First-principles data

- ordered Hf0.5Zr0.25Ti0.25Se2 [C2/m, No. 12]: HISS calculated lowest direct band-gap energy E_dir 1.083 eV
- NaBeN [P63/mmc, No. 194]: r2SCAN calculated lowest direct band-gap energy E_dir 1.679 eV
- Mg3HgTe4 [P-43m], at 2 GPa: HSE06 calculated lowest direct band-gap energy E_dir 2.069 eV
- AuSiAs [R3m, No. 160], +3% uniaxial strain along [11-20]: DD-RSH-CAM calculated lowest direct band-gap energy E_dir 1.866 eV
- ordered Ga0.75Al0.25P0.25Sb0.75 [Cm, No. 8], -1% biaxial strain in the (010) plane: mBEEF calculated lowest direct band-gap energy E_dir 0.448 eV
- YInO3 [Pnma, No. 62], -0.8% biaxial strain in the (010) plane: MS1 calculated lowest direct band-gap energy E_dir 3.235 eV
- Cs4AuCuAs2 [C2/m, No. 12], at 4 GPa: r2SCAN calculated lowest direct band-gap energy E_dir 1.077 eV
- BN [F-43m, No. 216], +1.5% shear strain between [110] and [001]: revM11 calculated lowest direct band-gap energy E_dir 15.78 eV [experiment: BN (hexagonal (h-BN), P63/mmc): smallest direct gap 6.4 eV (film, 300 K, photocurrent spectroscopy)]
- Cd3BeS2Se2 [R3m, No. 160]: HSE06 calculated lowest direct band-gap energy E_dir 1.930 eV
- Fr3CsPt2H4 [Amm2, No. 38], +1.5% biaxial strain in the (100) plane: HISS calculated lowest direct band-gap energy E_dir 2.270 eV, elastic strain energy 1.181 meV per atom, average in-plane stress (σxx + σyy)/2 (tensile > 0) 0.437 GPa
- NbN [I41md, No. 109]: HSE06 calculated lowest direct band-gap energy E_dir 1.209 eV
- Rb2AuBr [P4/mmm, No. 123]: BEEF-vdW calculated lowest direct band-gap energy E_dir 2.575 eV
- ScAlN2 [R-3m]: DD-r2SCANH calculated lowest direct band-gap energy E_dir 3.943 eV
- Ga2Te5 [I4/m, No. 87], +2.4% biaxial strain in the (001) plane, other dimensions held: MS2 calculated lowest direct band-gap energy E_dir 1.404 eV [experiment: Ga2Te5 (I4/m): smallest direct gap 1.36 eV (film, optical absorption corrected for scattering)]
- RuGa2 [Fddd, No. 70], +0.75% biaxial strain in the (001) plane: HSE06 calculated lowest direct band-gap energy E_dir 1.558 eV
- LaTe2 [P21/c, No. 14]: r2SCANh calculated lowest direct band-gap energy E_dir 1.030 eV